DFT results

Li2CuP (space group Fm-3m) by vdW-DF-cx (remark: without LO-TO splitting) → highest zone-center phonon 445 cm⁻¹
KI (potassium iodide) (space group Fm-3m, No. 225), uniaxial strain ∥ [110]: -1.5% by DFT (PBEsol) → energy relative to the unstrained cell 0.359 meV/atom, uniaxial stress, positive in tension -0.172 GPa
IrPtAgAl (space group P4mm, No. 99) by SevenNet-l3i5 (machine-learned potential) (remark: without LO-TO splitting) → highest zone-center phonon 381 cm⁻¹
PtSi (platinum monosilicide) (space group Fm-3m, No. 225) by MS2 (remark: doubtful: it includes the strain energy of another functional's geometry) → energy relative to the Pnma structure 390.8 meV/atom
Ta2Nb3C2N3 (space group Amm2), +2% biaxial strain in the (001) plane by r2SCAN meta-GGA → lattice constant a 2.926 Å, lattice constant b 3.054 Å, lattice constant c 25.56 Å, density 10.28 g/cm³, mean distance to the nearest neighbour 2.246 Å, shortest distance from N to its first shell of neighbours 2.206 Å
LiOH (anhydrous lithium hydroxide) (space group R3m, No. 160), under uniaxial strain of -4.5% in the [0001] direction, other dimensions fixed by GW (G₀W₀@PBE) → theoretical smallest direct gap 7.878 eV
W₂TeSe₃, two-dimensional structure by PET-OMAD-S (machine-learned potential) (remark: without LO-TO splitting) → highest zone-center phonon 293 cm⁻¹
fcc Ir (space group Fm-3m), -0.75% biaxial strain in the (111) plane by DFT (PBE) → lattice constant a 3.856 Å, density 22.26 g/cm³, mean distance to the nearest neighbour 2.716 Å, shortest distance from Ir to its first shell of neighbours 2.716 Å, longest distance from Ir to its first shell of neighbours 2.738 Å, strain normal to the (111) plane 0.415 %; vs experimental value: unstrained Ir (Fm-3m): density = 22.56 g/cm³ (at STP); unstrained Ir (fcc, Fm-3m): a = 3.84 Å (298 K)
Li4TaBiNb2O12 (space group R3), +3% uniaxial strain along [0001] by PBE0@PBE → theoretical smallest direct gap 4.262 eV
CoAg (space group P-6m2, No. 187) by SevenNet-l3i5 (machine-learned potential) → bulk modulus 136 GPa
FeRhPdNi (space group Pmmm) by DFT (PBEsol) → volume 12.7 Å³ per atom
Mg₃Zn₅O₈ (space group Pm, No. 6), Pm configuration, 46% heteroatomic pairs by DFT-LDA → formation energy -2.20 eV per atom
TaS2, sheet, +1.5% biaxial strain in its plane by PET-MAD-S 1.6 (machine-learned potential) → lowest optical phonon at the zone centre (negative if imaginary) 192.8 cm⁻¹
rock-salt lithium hydride by DFT (PBEsol) (remark: without LO-TO splitting) → highest zone-center phonon 622 cm⁻¹; vs experimental value: highest zone-centre phonon = 590.4 cm⁻¹ (zone-centre TO phonon)
CrAlO₂Cl₂ (space group Pmm2, No. 25), under uniaxial strain of +3% in the [010] direction, other dimensions fixed by SCAN (remark: doubtful) → hole mass (harmonic mean over directions) 1.381 m_e
Cs2Pb2Cl3Br3 (space group P-4m2) by PBEsol+D3 (remark: doubtful: it includes the strain energy of another functional's geometry) → energy relative to the Pmmm order 5.918 meV/atom
NaMn3Co4O12 (space group Im-3) by PBE+U → formation energy -1.52 eV per atom
rutile MgF2 (space group P42/mnm) by DFT (PBE) → lowest optical phonon at the zone centre (negative if imaginary) 92.47 cm⁻¹, mean electronic relative permittivity 2.010, long-wavelength refractive index (mean over directions) 1.418, birefringence (extraordinary less ordinary index) 0.013; vs experimental value: electronic permittivity = 1.9 (rutile), refractive index = 1.38 (approximate), size of the birefringence = 0.012 (single crystal, at 589.3 nm)
Cu15Al4 (space group P4/mmm), +4.5% biaxial strain in the (001) plane by r2SCAN meta-GGA → density of states within about 0.4 eV of the Fermi level 0.295 states/eV per atom, mean in-plane stress, positive in tension 1.535 GPa
BiInTa2Se8 (space group P2), at 1.5 GPa by PBE+D3(BJ) → volume 23.8 Å³ per atom
Mg5Zn2O7 (space group I4/mmm), +2.4% uniaxial strain along [001] by DFT (PBE) → volume 9.9 Å³ per atom
CoNi₇Al₈ (space group Pmmm, No. 47) by EAM (force field) → lowest optical phonon at the zone centre (negative if imaginary) 110.9 cm⁻¹
EuMgF₄ (space group Cmcm, No. 63) by PBE+U → lattice constant a 4.089 Å, lattice constant b 14.93 Å, lattice constant c 5.605 Å
Mo₄S₃Se₅ (space group P3m1, No. 156), P3m1 configuration, 25% heteroatomic pairs by DFT-LDA (remark: doubtful: it includes the strain energy of another functional's geometry) → formation energy -0.85 eV per atom
WRu₃O₈ (space group P2/m, No. 10), (001)-plane biaxial strain: +4.5% by r2SCAN+rVV10 (remark: doubtful: the average over energy may be far from the value at the Fermi level itself, and can even change the other way) → density of states within about 0.4 eV of the Fermi level 0.594 states/eV per atom
Pt₈Ge₃Si₅ (space group Pm, No. 6), +4.5% shear deformation between [010] and [100] by DFT-LDA → mean distance to the nearest neighbour 2.412 Å, shortest distance from Ge to its first shell of neighbours 2.467 Å, longest distance from Ge to its first shell of neighbours 2.952 Å
Cd₆S₅Se (space group P3m1, No. 156), (10-10)-plane biaxial strain: +1.6% by optB88-vdW → volume 27.1 Å³ per atom
L12 Co₃Pt, pressure: 5 GPa by EAM (force field) → volume 11.6 Å³ per atom
rutile tin(IV) oxide (space group P4₂/mnm, No. 136), (001)-plane biaxial strain: -1.6% by DFT (PBEsol) → lattice constant a 4.697 Å, lattice constant c 3.256 Å, density 6.969 g/cm³, mean distance to the nearest neighbour 2.036 Å, shortest distance from Sn to its first shell of neighbours 2.036 Å, longest distance from Sn to its first shell of neighbours 2.074 Å; vs experimental value: unstrained SnO2 (cassiterite, P42/mnm): density = 6.95 g/cm³ (single crystal); unstrained SnO2 (tetragonal, P42/mnm): a = 4.738, c = 3.187 Å
wurtzite aluminium antimonide (space group P6₃mc, No. 186), (11-20)-plane biaxial strain: -0.5% by AM05 → volume 29.5 Å³ per atom; vs experimental value: unstrained AlSb (F-43m): volume = 28.86 Å³/atom (diffraction)
Pt4Ni2Ge3 (space group Amm2) by PET-OMat-S (machine-learned potential) → shear modulus (Hill average) 26.02 GPa, Young's modulus (Hill average) 74.24 GPa
LuNi4Sn (space group F-43m), +1% biaxial strain in the (001) plane by DFT (PBEsol) → volume 13.8 Å³ per atom; vs experimental value: unstrained LuNi4Sn (F-43m): volume = 14.18 Å³/atom (diffraction)